Na2In2SiS6 (Cc), I at the S position (site 1 of 6), 1 in 24 by DD-r²SCANH -> computed largest spacing between adjacent energy levels near the Fermi level 2.216 eV, computed E_gap (HOMO-LUMO) 1.700 eV, net μ_spin per cell 0.995 μ_B, largest on-site spin moment 0.330 μ_B [experiment: undoped Na2In2SiS6 (monoclinic, Cc): band gap = 3.27 eV]
LiZn2GaSe4 (I-42m) by r²SCANh -> computed largest spacing between adjacent energy levels near the Fermi level 2.870 eV, computed E_gap (HOMO-LUMO) 2.870 eV
double perovskite Ca2FeOsO6, neutral F interstitial, 40-atom cell by hybrid DFT (HSE06) (remark: doubtful) -> computed largest spacing between adjacent energy levels near the Fermi level 0.796 eV, computed E_gap (HOMO-LUMO) 0.796 eV, net μ_spin per cell 9 μ_B, largest on-site spin moment 4.163 μ_B [experiment: undoped Ca2FeOsO6 (P21/c): band gap = 1.2 eV]
SnGeSi6 (P3m1), neutral O interstitial, 32-atom cell by hybrid DFT (HSE06) -> computed largest spacing between adjacent energy levels near the Fermi level 0.324 eV, computed E_gap (HOMO-LUMO) 0.324 eV
In3GaAl3P7 (Cm), neutral In-on-Al antisite (site 2 of 3), 42-atom cell by hybrid DFT (HSE06) -> computed largest spacing between adjacent energy levels near the Fermi level 1.883 eV, computed E_gap (HOMO-LUMO) 1.883 eV
AgIn3As2Se2 (P-4m2), neutral Ag vacancy, 32-atom cell by hybrid DFT (HSE06) -> computed largest spacing between adjacent energy levels near the Fermi level 0.613 eV, computed E_gap (HOMO-LUMO) 0.000 eV
sillimanite (Al2SiO5), C at the O position (next to 1 Al and 1 Si), 1 in 20 by DFT-LDA (remark: doubtful) -> computed largest spacing between adjacent energy levels near the Fermi level 1.482 eV [experiment: undoped Al2SiO5 (Pnma): band gap = 9.1 eV (single crystal, XPS valence edge plus core-level electron energy loss onset)]
Hf2ZrTiSe8, S substituting for Se (site 2 of 4) in a sheet, 1 in 16 by HSE12 -> computed largest spacing between adjacent energy levels near the Fermi level 1.288 eV, computed E_gap (HOMO-LUMO) 1.288 eV
LiBC2O4F2 (Cmcm) by hybrid DFT (HSE06) -> computed largest spacing between adjacent energy levels near the Fermi level 5.705 eV, computed E_gap (HOMO-LUMO) 5.705 eV
HgZn3S4 (Pm) by hybrid DFT (HSE06) -> computed largest spacing between adjacent energy levels near the Fermi level 2.190 eV, computed E_gap (HOMO-LUMO) 2.190 eV
monoclinic RuP4, Ge at the P position (next to 3 P and 1 Ru), 1 in 24 by hybrid DFT (HSE06) -> computed largest spacing between adjacent energy levels near the Fermi level 1.064 eV, computed E_gap (HOMO-LUMO) 0.000 eV [experiment: undoped RuP4 (r, CdP4 type, P21/c): band gap = 0.38 eV (powder, 300 to 500 K, thermal gap, twice the resistivity activation energy, resistivity vs temperature)]
Al5P3As2 (Cm), Sb at the P position (site 2 of 3), 1 in 15 by hybrid DFT (HSE06) -> computed largest spacing between adjacent energy levels near the Fermi level 2.031 eV, computed E_gap (HOMO-LUMO) 2.031 eV